{"compound": "TiGe2 (titanium digermanide)", "space_group": "I4/mmm", "method": "PBE", "cell volume per atom [Å³ per atom]": 16, "measured": "TiGe2 (Fddd): volume 15.97 Å³/atom (diffraction)"}
{"compound": "CsKSn2Cl6", "space_group": "P4/mmm", "method": "PBEsol", "lattice parameter a [Å]": 5.488, "cell parameter along the c axis [Å]": 11.01, "mass density [g/cm³]": 3.115, "⟨dNN⟩ [Å]": 2.965}
{"compound": "1T-tin diselenide", "space_group": "P-3m1", "method": "PBE+D3(BJ)", "bulk modulus [GPa]": 35}
{"compound": "Mo2S3Te", "space_group": "Imm2", "system": "uniaxial [100] strain of +1.6%, laterally clamped", "method": "PBE+D3(BJ)", "conduction-band effective mass [mₑ]": 0.61}